DFT results

compound, space group, method, result, lab value
TiO2, Pnma, PET-OMAD-S (machine-learned potential), volume 16.5 Å³/atom, "TiO2 (P42/mnm): volume 10.39 Å³/atom (300 K, diffraction)"
2H-SiC, P63mc, AM05, lowest optical phonon at the zone centre (negative if imaginary) 253.0 cm⁻¹, -